## SnSi9 in Imm2
CAM-B3LYP results
calculated band gap Eg: 3.68 eV

## Cd3ZnSe3Te in Pm, biaxially strained by -1.6% in the (010) plane
LDA results
calculated band gap Eg: 0.45 eV

## Cu2AlGaS4 in I-4
HSE06 results
calculated band gap Eg: 2.60 eV

## Ca3LaFe4C4 in I4mm
HSEsol results
calculated band gap Eg: 0.00 eV

## Au8SF6 in R-3
PBEsol results
calculated band gap Eg: 0.00 eV

## TaPdCu4 in F-43m
r2SCAN+SOC results
calculated band gap Eg: 0.00 eV

## SnFe3Ge2 in P6/mmm
HISS results
calculated band gap Eg: 0.00 eV

## InGa2Al2As5 in I-4m2, +3% uniaxial deformation along [110], cell otherwise fixed
HSE06 results
calculated band gap Eg: 1.18 eV

## MnAuF6 in R-3
r2SCAN+rVV10 results
calculated band gap Eg: 0.00 eV

## La2AlGe in C2
r2SCAN results
calculated band gap Eg: 0.00 eV

## Mg4TaNbN6 in Cm, P = 5 GPa
HSE06 results
calculated band gap Eg: 2.77 eV

## PtAu2Zn3 in P4/mmm
r2SCAN+rVV10 results
calculated band gap Eg: 0.00 eV

## AcOH in R-3m
LDA results
calculated band gap Eg: 3.00 eV

## LaNiMnGe2 in F222
HISS results
calculated band gap Eg: 0.00 eV

## pyrochlore Sc2Si2O7 in Fd-3m, -1% biaxial strain in the (111) plane
HSE06 results
calculated band gap Eg: 5.68 eV

## RbKHgSe in I-4m2
HSE06 results
calculated band gap Eg: 2.58 eV

## CoRhSi4 in I422
LDA results
calculated band gap Eg: 0.00 eV

## Al3PAs2 in I-4m2, P = 3 GPa
PBEsol+D3(BJ) results
calculated band gap Eg: 1.22 eV

## CsRbSbF5 in Amm2
optB88-vdW results
calculated band gap Eg: 4.78 eV

## InGa5NPSb4 in Pmm2
LDA results
calculated band gap Eg: 0.00 eV

## RbLi2Sb in R-3m
HSE12 results
calculated band gap Eg: 1.29 eV

## RbSbF6 in Fm-3m
HSE06 results
calculated band gap Eg: 7.93 eV

## HfMoGe in Pnma, biaxially strained by +3% in the (100) plane
AM05 results
calculated band gap Eg: 0.00 eV

## Ga2PAs in P3m1, +1% (0001) biaxial strain, out-of-plane dimension fixed
HSE06 results
calculated band gap Eg: 1.55 eV
experiment: unstrained Ga2PAs (alloy, F-43m): band gap = 2.0 eV (300 K)

## KAuS2 in Pmmm
HSE06 results
calculated band gap Eg: 1.22 eV

## TiNi2Ge in P63/mmc, same cell size and shape as ZrNi2Ge
r2SCAN results
calculated band gap Eg: 0.00 eV

## Zr3Ti2Zn in P4/mmm
PBEsol+DMFT results
calculated band gap Eg: 0.00 eV

## Tl2SiSe3 in P-1
HSE06 results
calculated band gap Eg: 2.38 eV
experiment: Tl2SiSe3 (phase not stated): band gap = 2.1 eV

## Ga2AlAsSb2 in P3m1, +1.5% uniaxial strain along [0001]
LAK results
calculated band gap Eg: 0.00 eV

## SnGe2S6 in C2/c, same cell size and shape as SnGe2Se6
GW (G₀W₀@r2SCAN) results
calculated band gap Eg: 3.08 eV

## Be3CdSe2Te2 in Fmm2
HSE06 results
calculated band gap Eg: 2.34 eV

## LuZrTi2P2 in I4mm
PBEsol+U+SOC results
calculated band gap Eg: 0.00 eV